{"formula": "CoNiCuAl2", "sg": "No. 156", "case": "sheared by +1.5% between the [0001] and [1-100] axes", "xc": "r²SCAN-L", "density of states within about 0.2 eV of the Fermi level [states/eV per atom]": 0.572, "energy relative to the unstrained cell [meV/atom]": 0.450, "shear stress [GPa]": 0.706}
{"formula": "SrLi2SiTe4", "sg": "No. 121", "case": "+1.6% equibiaxial strain in (001)", "xc": "hybrid DFT (HSE06)", "lowest optical phonon at the zone centre (negative if imaginary) [cm⁻¹]": 51.53}
{"formula": "Zn5Si", "sg": "No. 189", "case": "in the Cu5Si lattice", "xc": "DFT (r2SCAN)", "remark": "doubtful", "density of states within about 0.2 eV of the Fermi level [states/eV per atom]": 0.303}
{"formula": "gamma-silicon nitride", "case": "under uniaxial strain of +2.4% in the [001] direction", "expt.": "unstrained Si3N4 (P63/m): volume = 10.39 Å³/atom (150 K, diffraction)", "xc": "MS0", "volume [Å³/atom]": 8.4}
{"formula": "K4SiCN4", "sg": "C2/m", "xc": "hybrid DFT (HSE06)", "calculated band gap [eV]": 2.22}
{"formula": "TaNbW8Mo2", "sg": "No. 2", "xc": "SevenNet-l3i5 (machine-learned potential)", "shear modulus (Hill average) [GPa]": 76.22, "Young's modulus (Hill average) [GPa]": 210.2, "highest zone-centre vibration of the computed cell [cm⁻¹]": 205.6, "energy of mixing from NbW4Mo and TaW4Mo in the C2/m structure [meV/atom]": 0.404, "Poisson's ratio (Hill average)": 0.379, "longitudinal speed of sound in a polycrystal [km/s]": 4.883}
{"formula": "TiGeO4", "sg": "I41/a", "xc": "hybrid DFT (HSE06)", "lattice constant a [Å]": 4.675, "lattice constant c [Å]": 10.30, "density [g/cm³]": 5.445, "mean distance to the nearest neighbour [Å]": 1.802}
{"formula": "TaWCr2", "sg": "No. 225", "xc": "DFT (PBEsol)", "formation energy [eV/atom]": -0.03}